First-principles data

Ta2Cr (I4/mmm, no. 139), uniaxially strained by -0.5% along [110]; HSE06 hybrid DFT; density of states within about 0.2 eV of the Fermi level 0.820 states/eV per atom; mean Fermi velocity 4.285 10⁵ m/s; energy relative to the unstrained cell 0.232 meV/atom; uniaxial stress, positive in tension -0.569 GPa
Sn2Si7C (R3m, no. 160); PET-OMat-S (machine-learned potential); bulk modulus 79 GPa
wolframite NiWO4, under 8 GPa pressure; mBJ; largest spin moment on one atom 1.773 μB; vs experiment: NiWO4 (P2/c) at ambient pressure: ordered moment = 2.25 μB (single crystal, for Ni, single-crystal neutron diffraction)
SrCl2 (P63/mmc); HSE06 hybrid DFT; volume 25.6 Å³/atom; vs experiment: SrCl2 (Fm-3m): volume = 28.23 Å³/atom (diffraction)
MoP2 (C2/m, no. 12); r2SCAN+SOC; density of states within about 0.2 eV of the Fermi level 0.220 states/eV per atom
Pt2Co2GeSi3 (Pm, no. 6); optB88-vdW; density of states within about 0.2 eV of the Fermi level 0.243 states/eV per atom
SmHO2 (P21/m, no. 11); MACE-MPA-0 (machine-learned potential); volume 12.3 Å³/atom
Ga4SnSb2Te (Fmm2, no. 42); r2SCAN meta-GGA; lattice constant a 8.726 Å; lattice constant b 26.11 Å; lattice constant c 12.39 Å; density 5.425 g/cm³; mean distance to the nearest neighbour 2.641 Å; shortest distance from Sn to its first shell of neighbours 2.600 Å
RuAg2Cu3 (P3m1, no. 156); vdW-DF-C09 (remark: doubtful); largest spin moment on one atom 0.364 μB
TiAgNiGa (F-43m, no. 216); HSE06 hybrid DFT; density of states within about 0.2 eV of the Fermi level 0.337 states/eV per atom; mean Fermi velocity 5.171 10⁵ m/s
BeSiN2 (Pca21, no. 29); mBJ; computed band gap 6.25 eV
BaMg5Ni2 (Immm, no. 71); r2SCAN meta-GGA; energy of formation -0.04 eV/atom
CoNiAl2 (I4/mmm); EAM (force field) (remark: without LO-TO splitting); top optical phonon 316 cm-1
Mn2C (Pnnm), +0.8% uniaxial strain along [010]; DFT (PBEsol); density of states within about 0.2 eV of the Fermi level 1.208 states/eV per atom; spin polarisation near the Fermi level 40.01 %; largest spin moment on one atom 1.563 μB; magnetocrystalline anisotropy (positive for an easy axis) -0.107 meV/atom; magnetocrystalline anisotropy per volume (positive for an easy axis) -1.834 MJ/m³; orbital moment of the most magnetic element 0.006 μB
Ti2Cu7 (C2/m, no. 12); EAM (force field); bulk modulus 108 GPa
NaBaHgBi (F-43m, no. 216); DFT (PBEsol); lowest optical phonon at the zone centre (negative if imaginary) 45.02 cm⁻¹; birefringence (extraordinary less ordinary index) 0.000
Ba6Re2N6O (R-3, no. 148), +1.6% biaxial strain parallel to (0001), zero out-of-plane strain; HSE06 hybrid DFT; density of states within about 0.4 eV of the Fermi level 0.404 states/eV per atom; largest spin moment on one atom 0.090 μB
PdCoNiAuIn6 (Pm, no. 6), +1.5% (001) biaxial strain; PET-OMat-S (machine-learned potential); energy relative to the unstrained cell 3.792 meV/atom; mean in-plane stress, positive in tension 1.936 GPa
Fe2In3 (P-3m1, no. 164), +2% (0001) biaxial strain; DFT (PBEsol); volume 18.8 Å³/atom
BaSrNiSbO6 (F-43m, no. 216); mBEEF; energy of formation -2.12 eV/atom
Rh4Ir2In2BC (I4/mmm, no. 139); PET-OMat-S (machine-learned potential); bulk modulus 211 GPa
In3RbNa2BiAs (P3m1, no. 156); HSE06 hybrid DFT (remark: doubtful: it includes the strain energy of another functional's geometry); energy of formation -0.17 eV/atom
Ag2InBS4 (I-4); RPA@r2SCAN; energy of formation -0.52 eV/atom
KBe4As3 (P4/mmm); BEEF-vdW; elastic constant C13 19.80 GPa; elastic constant C33 71.81 GPa; elastic constant C44 21.54 GPa; Poisson's ratio (Hill average) 0.241; longitudinal speed of sound in a polycrystal 4.970 km/s; transverse speed of sound in a polycrystal 2.904 km/s